First-principles data

Within PET-OMat-S (machine-learned potential), W3TiC2Si2 (space group P3m1) is found to have a bulk modulus of 218 GPa.
Cs3SeO4H (space group P-43m) was studied in DFT-HSE06, where its density equals 3.874 g/cm³, its mean distance to the nearest neighbour equals 2.280 Å, its lattice constant a equals 6.150 Å and its mean distance from the Se site to its 4 nearest neighbours equals 1.644 Å.
RbKScF5 (space group Pmmm) was studied in DFT-PBEsol, where its mean electron effective mass equals 0.59 electron masses.
Within PET-OMat-S (machine-learned potential), Cd2Hg2ZnS5 (space group I-4m2) ((001) in-plane biaxial strain of -0.5%) is found to have an energy relative to the unstrained cell of 0.195 meV/atom and a mean in-plane stress, positive in tension of -0.249 GPa.
K2ScF5 (space group P4/mmm) was studied in r2SCAN+D3(BJ)-ATM, where its volume equals 18.2 Å³ per atom.
Within rSCAN, ZrGa2Al3 (space group P-4m2) is found to have a density of states within about 0.4 eV of the Fermi level of 0.366 states/eV per atom.
Y4AgCd (space group P4/mmm) was studied in DFT-r2SCAN, where its resistivity times mean free path, ρλ (along c) equals 21.64 10⁻¹⁶ Ω m².
Within vdW-DF-C09, CuTaAl6 (space group P4/mmm) is found to have a density of states within about 0.2 eV of the Fermi level of 0.516 states/eV per atom.
Within DFT-PBEsol, Ca3MgAs2N6 (space group P1) is found to have a mean electron effective mass of 0.34 electron masses.
Within DFT-r2SCAN, V2RhC (space group R3m) is found to have a resistivity times mean free path, ρλ (in the basal plane) of 8.881 10⁻¹⁶ Ω m² and a resistivity times mean free path, ρλ (along c) of 24.98 10⁻¹⁶ Ω m².
RbPtF6 (space group R-3m) was studied in rVV10 (remark: doubtful: the cell's symmetry or starting geometry may have kept it from a lower structure), where its density of states within about 0.2 eV of the Fermi level equals 1.448 states/eV per atom.
Within DFT-PBEsol, Hg4Mg2SeTe5 (space group Cm) is found to have a bulk modulus of 41 GPa.
RbNaSc2S4 (space group P-6m2) was studied in HLE17, where its calculated band gap equals 2.15 eV.
Na2LaTlI6 (space group R3) was studied in DFT-PBEsol, where its volume equals 41.6 Å³ per atom.
Within HSE03, VRu2Zn (space group P4/mmm) (under uniaxial strain of -1.5% in the [110] direction) is found to have a volume of 13.2 Å³ per atom.
Within HISS, CeIr (space group P63/mmc) is found to have a calculated band gap of 0.00 eV.
Within PBEsol+DMFT, MnCoTe (space group F-43m) (under uniaxial strain of +3% in the [111] direction) is found to have a calculated band gap of 0.00 eV.
Within r2SCAN+D3(BJ), CsRbAuBi (space group Ama2) (on the lattice of CsKAuBi) is found to have a calculated band gap of 1.29 eV.
Cd2Zn3Se4Te (space group Imm2) was studied in PET-MAD-S 1.6+D3(BJ) (machine-learned potential) (remark: without LO-TO splitting), where its highest zone-center phonon frequency equals 224 cm⁻¹.
Within DFT-HSE06, Mg2PbS3 (space group P-3m1) is found to have a calculated band gap of 1.84 eV.
TaNi2Cu (space group P4/mmm) was studied in MACE-MPA-0 (machine-learned potential), where its volume equals 12.9 Å³ per atom.
Within DFT-r2SCAN, InGa2B2P5 (space group R3m) is found to have a lowest optical phonon at the zone centre (negative if imaginary) of 53.93 cm⁻¹, a mean lattice thermal conductivity at 300 K of 15.80 W/(m K), a lattice thermal conductivity across the c axis at 300 K of 18.39 W/(m K) and a mean lattice thermal conductivity at 300 K with a single isotope of each element of 16.18 W/(m K).
ZnPbP2 (space group I-42d) ((001) in-plane biaxial strain of +1%) was studied in PET-OMat-S+D3(BJ) (machine-learned potential), where its lowest optical phonon at the zone centre (negative if imaginary) equals 57.85 cm⁻¹.
Al3InAs4 (space group P-43m) (at 1.5 GPa) was studied in DFT-PBEsol, where its volume equals 23.5 Å³ per atom.
BeTe (space group F-43m) was studied in DFT-PBEsol (remark: without LO-TO splitting), where its highest zone-center phonon frequency equals 470 cm⁻¹. As measured, BeTe (F-43m) has a highest zone-centre phonon of 461 cm⁻¹ (film, Raman scattering).
Within vdW-DF3-opt1, MgAg2Cu (space group I4/mmm) ((110) in-plane biaxial strain of -2.4%) is found to have a volume of 15.4 Å³ per atom.
Within DFT-r2SCAN, barium thioaluminate (space group I422) (remark: doubtful: two programs disagree under PBEsol) is found to have a hole mass (harmonic mean over directions) of 1.800 m_e.
Ca6InGaO2 (space group Fm-3m) (at 1 GPa) was studied in MACE-MPA-0 (machine-learned potential), where its volume equals 22.6 Å³ per atom.
Within PET-MAD-S 1.6+D3(BJ) (machine-learned potential), PdPtSn2S8 (space group P-1) ((100) in-plane biaxial strain of +2.4%) is found to have a lowest optical phonon at the zone centre (negative if imaginary) of 78.72 cm⁻¹.
MgAu2Al (space group P63/mmc) was studied in HISS+SOC, where its volume equals 17.7 Å³ per atom.
Within DFT-r2SCAN, Ca2LaNbO6 (space group R3) (at 16 GPa) is found to have a calculated smallest direct gap of 4.414 eV.
Sr3ZnGa3Si2 (space group P-62m) was studied in MACE-MPA-0 (machine-learned potential), where its shear modulus (Hill average) equals 20.10 GPa, its Young's modulus (Hill average) equals 51.78 GPa, its elastic constant C11 equals 59.43 GPa, its elastic constant C12 equals 34.59 GPa, its elastic constant C13 equals 22.34 GPa and its elastic constant C33 equals 91.21 GPa.